Ti6Ni16Si7 (Fm-3m): theory against experiment

Lattice constant a. Calculations give 11.17 Å with DFT (PBE). In the lab it is 11.257 Å (powder X-ray diffraction) and 11.187 Å (Mg6Cu16Si7 type).